r²SCAN+U run on NiF3 (P2/m) finished: volume = 13.7 Å³ per atom
r²SCAN run on calcium uranium phosphide (Ca7UP2) (R-3m, No. 166) finished: volume = 36.5 Å³ per atom
r²SCAN run on ordered Ta0.5Nb0.5Ir (P4/mmm, No. 123) finished: volume = 15.8 Å³ per atom
HSE run on Rb-K-Sn-Bi compound RbKSn2Bi2 (P3m1, No. 156) finished: volume = 40.1 Å³ per atom
r²SCAN run on strontium niobium molybdenum oxide (Sr2NbMoO6) (P4/mcc, No. 124) finished: volume = 12.9 Å³ per atom
r²SCAN run on Ca2Mn3Sb2O12 (R3, No. 146) finished: volume = 12.0 Å³ per atom
r²SCAN+U run on cobalt ruthenium chloride (CoRuCl6) (C2, No. 5) finished: volume = 24.6 Å³ per atom
rev-vdW-DF2 run on Sc3SbI6 (Cm, No. 8) finished: volume = 38.4 Å³ per atom
r²SCAN+rVV10 run on LiNb2O5(OH) (Pmn2_1, No. 31) finished: volume = 10.5 Å³ per atom
r²SCAN run on ZrAsTe (Pnma, No. 62) finished: volume = 22.5 Å³ per atom
r²SCAN run on cerium cobalt boride (CeCo4B) (P6/mmm, No. 191) finished: volume = 12.4 Å³ per atom; vs experimental value: volume 12.53 Å³/atom (diffraction)
r²SCAN run on Cd2Os(CN)6 (R-3, No. 148) finished: volume = 18.6 Å³ per atom
GGA-PBE run on NaBH4 (P6_3mc, No. 186) finished: volume = 9.5 Å³ per atom
r²SCAN+D4 run on SiHIF2 (P-1, No. 2) finished: volume = 21.2 Å³ per atom
r²SCAN run on BiFeO3 (Cc) finished: volume = 13.5 Å³ per atom; vs experimental value: BiFeO3 (R3c): volume 12.36 Å³/atom (296 K, diffraction)
r²SCAN+D4 run on Sb2Te2S (P-3m1, No. 164) finished: volume = 30.4 Å³ per atom